HfCr$_3$N$_4$ in Cmmm by MACE-MPA-0 (machine-learned potential) -> incompressibility 209 GPa
Cr in Im$\bar{3}$m by PBEsol -> incompressibility 285 GPa; vs lab value: bulk modulus = 160 GPa (298 K)
MnNi$_2$Sb in P4$_2$/mmc by PET-OMat-S (machine-learned potential) (remark: not the ground state) -> incompressibility 121 GPa
InGa2AlS6 in R3 by SevenNet-l3i5 (machine-learned potential) -> incompressibility 82 GPa
HfZrSnSe$_6$ in P3m1 by PET-OMat-S+D3(BJ) (machine-learned potential) -> incompressibility 38 GPa
BaCa$_3$ in Fm$\bar{3}$m, constrained to the BaSr$_3$ lattice by PBE+SOC -> incompressibility 7 GPa
Ge$_2$SeTe in P4/mmm by PET-MAD-S 1.6 (machine-learned potential) -> incompressibility 56 GPa; vs lab value: Ge2SeTe (alloy, R3m): bulk modulus = 43 GPa (synchrotron powder XRD in a diamond anvil cell)
La$_2$Ni$_2$Ga$_3$Al in Amm2 by MACE-MPA-0 (machine-learned potential) -> incompressibility 75 GPa
Ba3ZrOsO7 in I4mm by SevenNet-0 (machine-learned potential) -> incompressibility 109 GPa
InGa$_3$Te$_2$Se$_2$ in P3m1 by PET-OMat-S+D3(BJ) (machine-learned potential) -> incompressibility 29 GPa
Fe$_5$Co$_4$Ni in P4/mmm by MACE-MPA-0 (machine-learned potential) -> incompressibility 198 GPa
Cd5SeTe4 in R3m by Stillinger-Weber (force field) -> incompressibility 45 GPa
AgBi$_3$ in Pm$\bar{3}$m by MACE-MPA-0 (machine-learned potential) -> incompressibility 46 GPa
Sc$_2$Y$_2$AlN$_5$ in R3m by MACE-MPA-0 (machine-learned potential) -> incompressibility 185 GPa
Mg$_3$ZnO$_4$ in Pm$\bar{3}$m by PBEsol -> incompressibility 168 GPa
InGaAlP$_3$ in Imm2 by MACE-MPA-0 (machine-learned potential) -> incompressibility 83 GPa
NiAs-type AlAs in P6$_3$/mmc by GFN1-xTB (tight binding) (remark: doubtful: it relaxed to a cell whose proportions differ from the given one's by over 8%) -> incompressibility 85 GPa; vs lab value: bulk modulus = 73 GPa (NiAs type, high-pressure phase, extrapolated to zero pressure, EDXD)
Mn2AuPdNi4 in Pmmm by MACE-MPA-0 (machine-learned potential) -> incompressibility 162 GPa
BC8 Si by spline MEAM (force field) -> incompressibility 213 GPa; vs lab value: bulk modulus = 117 GPa (Si-III (bc8), pressure derivative fixed at 5, compression)
KLaFeTaO$_6$ in P4mm by MACE-MPA-0 (machine-learned potential) (remark: not the ground state) -> incompressibility 151 GPa
Pt2Si in Fm-3m by MACE-MPA-0 (machine-learned potential) -> incompressibility 192 GPa
In$_5$P$_2$As$_3$ in R3m by PET-OMat-S (machine-learned potential) -> incompressibility 52 GPa
willemite-II Si3N4 in I-43d by SevenNet-l3i5 (machine-learned potential) -> incompressibility 251 GPa; vs lab value: Si3N4 (β, P63/m): bulk modulus = 234 GPa
Ca$_2$AsCl in P3m1 by PET-MAD-S 1.6 (machine-learned potential) -> incompressibility 36 GPa